First-principles data

With HSE, we obtain for Pb_{Al} (9-fold site) in Al3Cu2La3 in P21/m, no. 11 (1 in 12) a density of states within about 0.4 eV of the Fermi level of 0.554 states/eV per atom.
With r2SCAN+rVV10, we obtain for CuFr2F6 in Fm-3m, no. 225 a spin polarisation near the Fermi level of 99.60 % and a largest spin moment on one atom of 0.623 μB.
Calculations on the (100) surface plane of RaLi2SiS4 in I-42m, no. 121 (16.5 Å film) with r²SCAN yield an electron affinity of 3.0 eV.
Calculations on Pt_{Ni} (site 1 of 3) in Ni3Ca2P4 in P-4m2, no. 115 (1 in 12) with PET-OMat-S (machine-learned potential) yield a substitution energy of 0.2 eV.
With GGA-PBEsol, we obtain for neutral V_{Sb} in SnLa6Sb in P4/mmm, no. 123 (32-atom cell, from the pure elements) a defect formation energy of 4.1 eV.
Calculations on the (110) surface plane of RuCr8 in I4/mmm, no. 139 (12.1 Å film) with r²SCAN yield a surface energy of 3.7 J/m².
Calculations on M-type gadolinium orthotantalate with GGA-PBEsol yield a lattice constant a of 6.993 Å, a lattice constant b of 11.01 Å and a lattice constant c of 5.063 Å. When GdTaO4 (C2/c) is measured, b = 11.07 Å (on the paper's own axes).
With GGA-PBEsol, we obtain for neutral V_{F} in potassium trifluorocuprate(II) in Pm-3m, no. 221 (40-atom cell) a density of states within about 0.4 eV of the Fermi level of 0.338 states/eV per atom.
With r²SCAN, we obtain for Au6InSb in P-6m2 (remark: doubtful: it relaxed to a cell whose proportions differ from the given one's by over 8%) a density of states within about 0.4 eV of the Fermi level of 0.284 states/eV per atom, an elastic constant C11 of 78.25 GPa, an elastic constant C12 of 115.7 GPa, an elastic constant C13 of 120.8 GPa, an elastic constant C33 of 173.6 GPa and an elastic constant C44 of 30.74 GPa.
With HSE, we obtain for the (100) surface plane of ZnPt5Sc2 in Pbam, no. 55 (5.6 Å film) a density of states within about 0.2 eV of the Fermi level of 0.332 states/eV per atom.
Calculations on neutral V_{Au} in Ga2AuZr in P4/mmm, no. 123 (32-atom cell, from the pure elements) with r2SCAN+SOC yield a defect formation energy of 1.4 eV.
With PET-OMat-S (machine-learned potential), we obtain for KLi2Sb in Pmmn (remark: without LO-TO splitting) a top optical phonon of 386 cm⁻¹.
With optPBE-vdW, we obtain for Ga5Mo in C2/c, no. 15 a density of states within about 0.4 eV of the Fermi level of 0.280 states/eV per atom.
Calculations on a free-standing 2D crystal of CoAgCl3 in Cmc21, no. 36 (1 layer) with rVV10 (remark: not the ground state) yield a cleavage energy of 0.3 J/m².
Calculations on Ag_{Cd} in α-CdUO4 (1 in 4) with PBEsol+SOC yield a net spin moment of the cell of 0.962 μB, a largest spin moment on one atom of 0.370 μB and a largest orbital moment on one atom, in size of 0.008 μB.
Calculations on Sn_{Zn} (5-fold site) in Al2Zn2Ca in P4/nmm, no. 129 (12.5% Sn) with optB88-vdW yield a density of states within about 0.4 eV of the Fermi level of 0.302 states/eV per atom.
Calculations on Sc_{Zr} in ZrLi2K2Te4 in C222, no. 21 (1 in 4) with r²SCAN yield a lattice constant a of 6.582 Å, a lattice constant b of 14.38 Å, a lattice constant c of 6.557 Å, a mean distance from the doped site to its 4 nearest neighbours of 2.767 Å and a change in volume per atom of -1.216 %.
With r²SCAN, we obtain for CsGaH4 in Pnma a lattice constant a of 10.02 Å, a lattice constant b of 5.875 Å and a lattice constant c of 7.882 Å.
With HSE, we obtain for neutral V_{Sb} (site 2 of 5) in In6AsSb5 in C2, no. 5 (36-atom cell) a computed gap between filled and empty levels of 0.000 eV.
With r²SCAN, we obtain for neutral V_{Bi} in BiCuBaTe3 in P-1, no. 2 (36-atom cell) a mean outward shift of the defect site's first shell of neighbours of 0.070 Å and a largest shift of a host atom of 0.440 Å.
With LDA, we obtain for neutral Zr_{i} in Ti2ZrBa3O9 in Amm2, no. 38 (30-atom cell, from the pure elements) (remark: doubtful: it includes the strain energy of another functional's geometry) a defect formation energy of 4.6 eV.
With r²SCAN, we obtain for a neutral Te-on-Ti antisite in CsTiTe2 in C2/c (32-atom cell) a mean outward shift of the defect site's first shell of neighbours of 0.277 Å and a largest shift of a host atom of 0.841 Å.
With HSE, we obtain for P_{Te} (site 1 of 4) in Hg3Cd5Se4Te4 in Pm, no. 6 (1 in 8) (remark: doubtful: it includes the strain energy of another functional's geometry) a substitution energy of 2.1 eV.
Calculations on P substituting for As in RuPdAs in F-43m (1 in 16) with r²SCAN yield a lattice constant a of 5.735 Å, a mean distance from the doped site to its 8 nearest neighbours of 2.426 Å and a change in volume per atom of -0.583 %.
With GGA-PBEsol, we obtain for the (11-20) surface of CePdP in P63/mmc (6.2 Å film) a surface energy of 1.5 J/m².
With HSE, we obtain for a neutral In vacancy in In2GaAlN4 in Amm2 (32-atom cell, from the pure elements) (remark: doubtful: it includes the strain energy of another functional's geometry) a defect formation energy of 6.1 eV.
Calculations on the (010) surface plane of Ga3In2AsSb4 in Imm2, no. 44 (4.4 Å film) with LDA yield a computed band gap of 0.5 eV.
With MACE-MPA-0 (machine-learned potential), we obtain for GaLiSi2O6 clinopyroxene in C2/c, no. 15 an energy of formation of -2.6 eV per atom.
With HSE, we obtain for Ge_{Bi} in a sheet of SiBiTe3 (1 in 6) an ionization potential of 5.5 eV.
With SOGGA, we obtain for Bi_{As} in Ni9Hf2As in P4/mmm, no. 123 (1 in 4) a density of states within about 0.4 eV of the Fermi level of 0.433 states/eV per atom.
With r²SCAN, we obtain for neutral Zr_{Zn} in ZnMoZrHf in P4mm, no. 99 (32-atom cell) a mean outward shift of the defect site's first shell of neighbours of 0.004 Å and a largest shift of a host atom of 0.201 Å.
Calculations on Al3Cu2Sr4 in C2/m, no. 12 with GGA-PBEsol yield a computed band gap of 0.0 eV.